DFT results

scandium monotelluride (P6$_{3}$/mmc, no. 194), +0.75% biaxial strain parallel to (10-10)
functional: PBEsol
volume: 24.4 Å³/atom
experimental value: unstrained ScTe (P63/mmc): volume 24.71 Å³/atom (293 K, diffraction)

Ni$_{3}$Si$_{4}$ (C2/m, no. 12)
functional: PBEsol
volume: 12.4 Å³/atom

Pb$_{2}$Cr (P6$_{2}$22, no. 180)
functional: PBEsol
volume: 24.3 Å³/atom

Ni$_{2}$Cu$_{4}$Pd (P-1, no. 2)
functional: HSE06
volume: 12.0 Å³/atom

Re$_{4}$YBaP$_{4}$ (P4/mmm, no. 123), pressure: 3 GPa
functional: HSE12s
volume: 17.9 Å³/atom

Co$_{2}$VTa$_{3}$ (Fmm2, no. 42), uniaxial strain ∥ [001]: +1%
functional: PBEsol
volume: 14.4 Å³/atom

chalcopyrite copper aluminium disulphide (I-42d, no. 122), -2% biaxial strain parallel to (110)
functional: PBEsol
volume: 17.7 Å³/atom
experimental value: unstrained CuAlS2 (I-42d): volume 18.38 Å³/atom (diffraction)

wurtzite-derived beryllium silicon nitride, -0.5% biaxial strain parallel to (010)
functional: HSE06
volume: 8.2 Å³/atom
experimental value: unstrained BeSiN2 (Pna21): volume 8.36 Å³/atom (diffraction)

C$_{12}$H$_{12}$Br$_{4}$CuN$_{2}$ (P-1, no. 2)
functional: r²SCAN+D3(BJ)
volume: 12.1 Å³/atom
experimental value: volume 12.62 Å³/atom (120 K, diffraction)

Ti$_{4}$Mg$_{2}$CN (P-3m1, no. 164), uniaxial strain ∥ [0001]: -2%
functional: rMS-RPBEl
volume: 15.1 Å³/atom

Al$_{3}$Ga$_{2}$P$_{5}$ (Cm, no. 8)
functional: HSE06
volume: 20.4 Å³/atom

MoPd7 (I4/mmm), -0.75% biaxial strain in the (100) plane
functional: HSE06
volume: 14.7 Å³/atom

β-diarsenic tritelluride (R-3m, no. 166), +2.25% biaxial strain parallel to (0001)
functional: r²SCAN+D4
volume: 28.7 Å³/atom
experimental value: unstrained As2Te3 (C2/m): volume 28.47 Å³/atom (diffraction)

Ti$_{3}$RuNb$_{2}$ (P6$_{3}$/mmc, no. 194)
functional: r²SCAN
volume: 16.7 Å³/atom

MnSrF$_{6}$ (P312, no. 149)
functional: WC
volume: 15.2 Å³/atom

Pt2CoAl3 (P4/mmm)
functional: PBEsol
volume: 13.3 Å³/atom

In$_{4}$ZnP$_{4}$Se (R3m, no. 160), +2.4% biaxial strain parallel to (0001)
functional: PET-OMat-S (machine-learned potential)
volume: 26.9 Å³/atom

Nb3MoN4 (P-6m2), +0.5% biaxial strain in the (0001) plane
functional: rev-vdW-DF2
volume: 10.5 Å³/atom

In$_{5}$RhSc (P4/mmm, no. 123), uniaxial strain ∥ [100]: +1%
functional: PBEsol
volume: 21.4 Å³/atom

MoHfN$_{2}$ (P-6m2, no. 187), -1.5% biaxial strain parallel to (10-10)
functional: PET-MAD-S 1.6 (machine-learned potential)
volume: 10.8 Å³/atom

HgPbCdMgSe$_{4}$ (I-4, no. 82), pressure: 3 GPa
functional: HSE06
volume: 29.1 Å³/atom

Nb$_{3}$TiB$_{2}$Sn$_{2}$ (P3m1, no. 156)
functional: r²SCAN
volume: 16.3 Å³/atom

MoWSn$_{2}$S$_{8}$ (P3m1, no. 156), uniaxial strain ∥ [1-100]: -1.5%
functional: r²SCAN+D3(BJ)
remark: doubtful: the cells may differ in a second way, such as a distortion that only some of them made, so their differences needn't come from the stated change
volume: 20.0 Å³/atom

ZnHg$_{3}$S$_{2}$Te$_{2}$ (P3m1, no. 156), -2.4% biaxial strain parallel to (0001)
functional: vdW-DF2
volume: 31.8 Å³/atom